When cubic ScN (+3% (001) biaxial strain, out-of-plane dimension fixed) is calculated with B3LYP, the calculated band gap is 1.41 eV. In the lab, unstrained ScN (rock salt, Fm-3m) shows a band gap of 1.2 eV (ARPES).
We ran vdW-DF-C09 on KAg$_2$AsO$_4$ [I-42m] (-1.5% strain applied along the [110] axis) and found that its calculated band gap is 0.19 eV.